Calculated properties

- Mg$_2$IrGa$_6$ (space group P$\bar{3}$m1, No. 164): r2SCAN meta-GGA density of states at the Fermi level with spin-orbit coupling 0.30 per eV per atom
- Ba$_4$MgAu$_3$ (space group Pmm2, No. 25): r2SCAN meta-GGA shear modulus 9.5 GPa, tensile modulus 25.3 GPa, Poisson's ratio 0.33, mass per unit volume 6.70 g cm⁻³, B 24.7 GPa, universal anisotropy index A^U 0.32
- CrRh$_2$Au (space group P4/mmm, No. 123): r2SCAN meta-GGA reflectance dip wavelength 410 nm, reflectance at the dip minimum 62 %
- Ca3BCNBr2 (space group Pnma): r2SCAN meta-GGA electric field gradient V$_{zz}$ at N -1.11 ×10²¹ V/m², EFG asymmetry parameter η at the N site 0.39, absolute value of eQV_zz/h at the nitrogen nucleus 0.548 MHz, highest nuclear quadrupole resonance frequency of nitrogen 0.465 MHz
- SrAuSbSe$_3$ (space group P2$_1$/m, No. 11): r2SCAN+rVV10 normalized first moment of the occupied Se 4p projected density of states about E$_F$ -3.12 eV
- BaCaCuF$_7$ (space group P2$_1$/c, No. 14): r2SCAN shifted to the HSE06 gap refractive index at 589 nm in a direction 19° from the a axis 1.61, RI at 589 nm (along b) 1.63, refractive index n for 589 nm light polarised at 21° to the c axis 1.65
- SnP$_2$O$_6$ (space group Pbca, No. 61), Sn-119 Moessbauer spectrometry: r2SCAN+rVV10 Sn IS vs. CaSnO$_3$ or SnO$_2$ 3.51 mm/s, quadrupole splitting (QS) at the Sn site 1.58 mm/s, electric field gradient V$_{zz}$ at Sn -19.0 ×10²¹ V/m², EFG asymmetry parameter η at the Sn site 0.17
- RbNdSi(CN₂)₄ (space group I4̄, #82): r2SCAN meta-GGA splitting of the top two valence bands 0.17 eV
- ZnGaON (space group Pca21): r2SCAN meta-GGA conduction-band effective mass 0.20 m0
- YSc2Au2 (space group P4/mbm): r2SCAN meta-GGA magnetic moment at the Y site 0.10 Bohr magnetons, magnetic moment at the Sc site 0.08 Bohr magnetons
- C$_{10}$H$_{18}$MnN$_4$O$_{10}$ (space group C2/m, No. 12): HSE06 hybrid DFT largest absolute integrated magnetization in any Mn atomic sphere 4.30 Bohr magnetons
- La$_4$RuIr (space group Cmmm, No. 65): r2SCAN meta-GGA width of the photon-energy range with hyperbolic dispersion 0.00 eV, mean imaginary part of the interband dielectric function from 800 to 2500 nm 31
- Rb$_2$CoPdO$_4$ (space group Amm2, No. 38): r2SCAN+U shifted to the HSE06 gap long-wavelength limit of the optical refractive index n$_∞$ 2.02, high-frequency dielectric constant 4.09, 589 nm refractive index 2.48, double refraction at long wavelengths 0.839, birefringence at 589 nm 1.745, threshold energy for direct absorption of 1 per micrometer 2.33 eV
- Zn$_3$In$_2$S$_6$ (space group P3m1, No. 156): HSE06 hybrid DFT calculated bandgap 0.77 eV [lab value: optical gap 2.74 eV (extrapolated as for an indirect gap, at room temperature, by diffuse reflectance, on a powder)]
- YZrAl$_4$ (space group F$\bar{4}$3m, No. 216): r2SCAN meta-GGA formation enthalpy -0.57 eV per atom
- AgTaO$_2$(SeO$_3$) (space group Pbcm, No. 57): r2SCAN meta-GGA volume per atom 14.3 Å3/atom
- Nb4CTe5 (space group C2/m): r2SCAN meta-GGA electronic density of states at the Fermi level N(E$_F$) 0.30 per eV per atom
- Ba$_2$RhAuN (space group P4/mmm, No. 123): r2SCAN+rVV10 first-neighbor distance r(Rh–N) 1.89 Å, first-neighbor distance r(Ba–N) 2.84 Å, first-neighbor distance r(Ba–Au) 3.41 Å
- AgVO$_3$ (space group R$\bar{3}$, No. 148): r2SCAN with spin–orbit coupling SOC-induced valence-band spin splitting 0.00 meV, spin-splitting parameter α of the valence band 0.00 eV Å, CB spin splitting 0.00 meV, conduction-band spin-splitting coefficient α 0.00 eV Å
- V2AlC (space group R-3m): r2SCAN meta-GGA average net Bader charge per V atom 1.02 e, average net Bader charge per Al atom -0.24 e, average net Bader charge per C atom -1.80 e
- ZnICl (space group Cmmm, No. 65): r2SCAN+rVV10 splitting of the top two valence bands 0.18 eV
- Mg5IrAu2 (space group Pbam): r2SCAN meta-GGA ⟨V$_{Bader}$⟩(Mg) 6.0 Å3, ⟨V$_{Bader}$⟩(Ir) 39.2 Å3, ⟨V$_{Bader}$⟩(Au) 34.8 Å3
- MoSe2Cl12 (space group Fdd2): r2SCAN+U+rVV10 valence band effective density of states N$_v$ at 300 K 3.7e+20 cm⁻³, energy offset ΔE to the next same-spin valence band 0.00 eV, energy distance to the opposite-spin VBM 0.72 eV
- CaEu₂AsBr₃ (space group P4/mmm, #123): r2SCAN+rVV10 color coordinate L* 51, CIE a* -1, b* (CIELAB color) 2, C* (CIELAB color) 2
- Hf$_7$S$_{12}$ (space group P$\bar{1}$, No. 2): r2SCAN meta-GGA first-neighbor distance r(Hf–S) 2.47 Å
- NaAg$_2$OsBr$_8$ (space group P2/m, No. 10): r2SCAN+rVV10 bandgap calculated with spin–orbit coupling (SOC) 0.00 eV
- Mg$_2$WB$_6$ (space group P6/mmm, No. 191): r2SCAN meta-GGA color coordinate L* 65, CIE a* -5, b* (CIELAB color) -7, C* (CIELAB color) 9
- ScCoCu (space group Imma, No. 74): r2SCAN meta-GGA spectral reflectance R(λ) at 450 nm 55 %, spectral reflectance R(λ) at 550 nm 60 %, spectral reflectance R(λ) at 633 nm 58 %, spectral reflectance R(λ) at 650 nm 59 %
- CaNbAl$_{11}$ (space group C2/m, No. 12): r2SCAN meta-GGA calculated bandgap 0.00 eV
- Ti4NiSb2 (space group I4/mcm): r2SCAN meta-GGA electronic density of states at the Fermi level N(E$_F$) 0.51 per eV per atom
- CuCdSnO$_4$ (space group Imma, No. 74): r2SCAN+U ⟨V$_{Bader}$⟩(Cu) 10.0 Å3, ⟨V$_{Bader}$⟩(Cd) 16.7 Å3, ⟨V$_{Bader}$⟩(Sn) 10.0 Å3, ⟨V$_{Bader}$⟩(O) 13.2 Å3
- CdNiSnO$_4$ (space group Imma, No. 74): r2SCAN+U AFM–PM transition temperature T$_N$ 15 K, mean-field estimate of the ordering temperature 23 K, Curie–Weiss temperature -11 K, bandwidth of spin-wave excitations 11 meV, spin-wave velocity along the fastest direction 3.0 km s⁻¹, lowest spin-wave speed c$_{min}$ 1.5 km s⁻¹